{"formula": "Zr2Co2In", "sg": "P4/mbm", "xc": "DFT-r2SCAN", "mean atomic volume [Å^3/atom]": 17}
{"formula": "SrMg6Si2", "sg": "P4/mmm", "xc": "DFT-r2SCAN", "mean atomic volume [Å^3/atom]": 23}
{"formula": "CrAu4", "sg": "I4/m", "xc": "r²SCAN+rVV10", "mean atomic volume [Å^3/atom]": 17}
{"formula": "AuRhTe4", "sg": "C2/m", "xc": "r²SCAN+rVV10", "mean atomic volume [Å^3/atom]": 25}
{"formula": "Cu5Au7", "sg": "C2/m", "xc": "DFT-r2SCAN", "mean atomic volume [Å^3/atom]": 15}
{"formula": "Ta4Fe3", "sg": "P6/mmm", "xc": "r²SCAN+rVV10", "mean atomic volume [Å^3/atom]": 15}
{"formula": "Lu2CCl2", "sg": "R-3m", "xc": "r²SCAN+rVV10", "mean atomic volume [Å^3/atom]": 20}
{"formula": "Sr5Nb4O15", "sg": "P-3c1", "xc": "r²SCAN+rVV10", "mean atomic volume [Å^3/atom]": 13, "lab value": "volume = 13.30 Å³/atom (293 K, diffraction)"}
{"formula": "Sc32CrSb31", "sg": "Im-3m", "xc": "DFT-r2SCAN", "mean atomic volume [Å^3/atom]": 24}
{"formula": "Tl24SrHg7Br40", "sg": "I-4m2", "xc": "HSEsol", "mean atomic volume [Å^3/atom]": 32}
{"formula": "Ge3Te2Se", "sg": "P-3m1", "xc": "HSE06+D3", "mean atomic volume [Å^3/atom]": 24}
{"formula": "Li4NCl", "sg": "R-3m", "xc": "DFT-r2SCAN", "mean atomic volume [Å^3/atom]": 12}
{"formula": "ordered Hf1.75Ti0.25CN4", "sg": "P3m1", "xc": "r²SCANh", "mean atomic volume [Å^3/atom]": 12}
{"formula": "Y4TiSi2O9F6", "sg": "Cmcm", "xc": "r²SCAN+rVV10", "mean atomic volume [Å^3/atom]": 13, "lab value": "volume = 12.71 Å³/atom (diffraction)"}
{"formula": "CaAlSiN3", "sg": "P2_1", "xc": "DFT-HSE06", "mean atomic volume [Å^3/atom]": 12}
{"formula": "KLuO2", "sg": "R-3m", "xc": "DFT-r2SCAN", "mean atomic volume [Å^3/atom]": 15}